Calculated properties

wurtzite BP [P63mc]
functional: SevenNet-0+D3(BJ) (machine-learned potential)
average volume per atom: 11.4 Å³/atom
experimental value: BP (F-43m): volume = 11.77 Å³/atom (diffraction)

BPC2 [P2221, #17], (110) face, 5.7 Å film
functional: HSE06@PBE
calculated band gap Eg: 0.48 eV

BaNCSCl [P21/m, #11]
functional: PBEsol
calculated band gap Eg: 3.90 eV

CdMgF4 [Cmmm, #65], (100) face, 10.4 Å film
functional: PBEsol
EA: 4.95 eV

potassium lutetium tetrafluoride [R-3m, #166], (11-20) face, 5.9 Å film
functional: HSE06
EA: 1.65 eV

cristobalite-type boron phosphate [I-4, #82], Sn_B, 1 in 8
functional: HSE06@PBE
calculated largest spacing between adjacent energy levels near the Fermi level: 4.175 eV
calculated energy gap between occupied and unoccupied states: 1.399 eV
total spin magnetic moment of the cell: 1 μB
largest atomic spin magnetic moment: 0.271 μB

Sr4SeS3 [Pm-3m, #221]
functional: PBE
CBM effective mass: 0.41 m_e

1T-titanium diselenide, 2D form, 2 layers
functional: optB88-vdW
cleaving energy: 0.43 J/m2

gamma-tellurium dioxide, (010) face, 7.7 Å film
functional: HSE06@PBE
calculated direct band gap: 4.457 eV
experimental value: bulk TeO2 (alpha-TeO2 (paratellurite), P41212): smallest direct gap = 3.79 eV (powder, diffuse reflectance spectroscopy)

antimony selenide [Pnma, #62]
functional: rSCAN
hole eff. mass (directional harmonic avg.): 0.429 m_e

AlGaPAs [P3m1, #156], In_Ga (next to 3 As and 1 P), 1 in 8
functional: PBEsol
calculated largest spacing between adjacent energy levels near the Fermi level: 0.991 eV
calculated energy gap between occupied and unoccupied states: 0.991 eV

WTaS2Se2 [P3m1, #156], V_S[0] (next to 3 W), 24-atom cell
functional: PBE+D3(BJ)
average outward displacement of the defect's nearest neighbors: -0.037 Å
maximum displacement of a host atom from its unrelaxed position: 0.042 Å

half-Heusler CoVSb, Mo_V, 1 in 8
functional: SCAN
density of states N(E) averaged over approximately EF ± 0.4 eV: 0.826 states/eV per atom
DOS spin polarization near EF: 90.13 %
total spin magnetic moment of the cell: 9.037 μB
largest atomic spin magnetic moment: 1.737 μB

In3Mg [I4/mmm, #139]
functional: PET-OMat-S (machine-learned potential)
average volume per atom: 25.4 Å³/atom

NbSi2C3 [P3m1, #156]
functional: MACE-MPA-0 (machine-learned potential)
shear modulus (VRH average): 93.67 GPa
VRH-averaged elastic modulus E: 239.7 GPa
C11: 321.5 GPa
C12: 112.8 GPa
C13: 108.3 GPa
C33: 326.4 GPa

Sb2SeTe2 [R3m], sheet, 2 layers
functional: HSE06@PBE
remark: doubtful
valence band maximum below the vacuum level: 4.50 eV

PbSeO3 [P21/m]
functional: LDA
remark: doubtful: it includes the strain energy of another functional's geometry
ΔEf: -1.28 eV per atom
experimental value: formation enthalpy = -537.6 kJ/mol (monoclinic, 298 K)

cubic Laves phase Rh2Sr, V_Sr[0], 24-atom cell
functional: r²SCAN+rVV10
density of states N(E) averaged over approximately EF ± 0.4 eV: 1.135 states/eV per atom

Al3Sc5N8 [C2/m, #12], V_Al[0] (site 2 of 2), 32-atom cell
functional: PBEsol
remark: doubtful: the moment doesn't fit the electron count, so bands are partly filled on this k-mesh
total spin magnetic moment of the cell: 0.613 μB
largest atomic spin magnetic moment: 0.067 μB

IrCaBa2O6 [Fm-3m, #225], Ru_Ir, 1 in 4
functional: PET-OMat-S (machine-learned potential)
remark: not the ground state
ΔE_sub: -0.70 eV

Sn3SeTe2 [P-3m1, #164], under -0.75% of biaxial strain in the (0001) plane ({111} on the underlying cubic axes)
functional: PBEsol
unit cell dimension a: 4.341 Å
cell parameter along the c axis: 10.74 Å

HfNb3O8 [Immm, #71], F_O (site 3 of 5), 1 in 16
functional: PBEsol
ΔE_sub: 0.37 eV

LiNbO3-type lithium tantalate, Ta_Li[0], 40-atom cell
functional: PBE
total spin magnetic moment of the cell: 2 μB
largest atomic spin magnetic moment: 0.699 μB

YInAl2O6 [R32]
functional: PBE
hole eff. mass (directional harmonic avg.): 0.748 m_e